Formula; Symmetry; Case; Functional; Remark; Computed minimum direct energy gap [eV]; measured
MoSeS; P-3m1; +3.6% biaxial strain in the (0001) plane; revPBE; -; 1.240; -
trigonal GeSi3; #156; uniaxial strain ε = +1.6% along [0001]; GW (G₀W₀@PBE); -; 1.325; -
trigonal Mg6SeTe5; #156; applied [1-100]–[0001] shear of +1.8%; HSEsol; -; 2.713; -
trigonal CdMgSTe; #156; biaxially strained by +3% in the (0001) plane, cell otherwise fixed; HSE; -; 1.482; -
trigonal Ga5InN6; #156; -; r²SCAN; -; 1.154; -
tetragonal ZrHfO4; #88; -; mBJ; -; 5.501; -
trigonal Ca2SrF6; #164; biaxially strained by -3.6% in the (0001) plane, cell otherwise fixed; HSE06@PBE; -; 9.914; -
cubic Mg4TeO7; #216; -; PBEsol+D3; -; 0.732; -
naquite (FeSi); -; (111) in-plane biaxial strain of -2%; GGA-PBE; doubtful: the gap is so narrow that the bands may be crossed or inverted; 0.140; unstrained FeSi (cubic FeSi (B20), P213): smallest direct gap 0.07 eV (single crystal, 7 K, spectroscopic ellipsometry)
tetragonal SnSi7Ge8; #115; -; PW91; -; 0.347; -
wurtzite GaAs; P63mc; -; GW (G₀W₀@LDA); -; 0.963; GaAs (sphalerite, F-43m): band gap 1.42 eV (298 K)
monoclinic Sn2GeSi3N8; #6; -; r²SCAN; -; 2.273; -
karrooite (MgTi2O5); Cmcm; at 5 GPa; HSE; -; 4.487; MgTi2O5 (pseudobrookite, Cmcm) at ambient pressure: band gap 3.4 eV
HfO2; P42/nmc; +3% shear strain between [100] and [001]; SCAN; -; 5.386; unstrained HfO2 (phase not stated): smallest direct gap 5.9 eV
α-cristobalite GeO2; -; (001) in-plane biaxial strain of -1.2%; HSE06@PBE; -; 5.313; unstrained GeO2 (rutile, P42/mnm): optical gap 5.35 eV (direct-allowed transition)
monoclinic Lu2Si2O7; #12; -; HSE; -; 6.561; optical gap 7.15 eV (10 K, exciton peak in synchrotron VUV luminescence excitation)
monoclinic In2O3; #12; -; HSE06@PBE; -; 2.218; In2O3 (cubic, Ia-3): band gap 2.8 eV
GaN; -; -; HSE06@PBE; -; 2.919; band gap 3.4 eV (bulk)
GeSi2N4; Imma; +0.8% biaxial strain in the (001) plane; HSE06@PBE; -; 3.001; -
monoclinic Ga2PAs; #8; uniaxial [001] strain of +1.6%, laterally clamped; HSE06@PBE; -; 1.674; GaP0.5As0.5 (alloy, F-43m): smallest direct gap 2.04 eV (polycrystal, 1e+17 carriers per cm³, 300 K, electroreflectance)
rhombohedral Ta2AuLiO6; #146; -; r2SCAN0; -; 3.865; -
orthorhombic TiSnMg2O6; #25; -; LAK; -; 2.903; -
hexagonal AlN; #194; initially NiAs-type; AM05; -; 4.974; AlN (F-43m): smallest direct gap 5.93 eV (film, spectroscopic ellipsometry)
rhombohedral GeSb2S2Te2; #160; -; HSE03; doubtful: the step to a band edge, which was taken from another method's bands, may not hold here; 0.473; -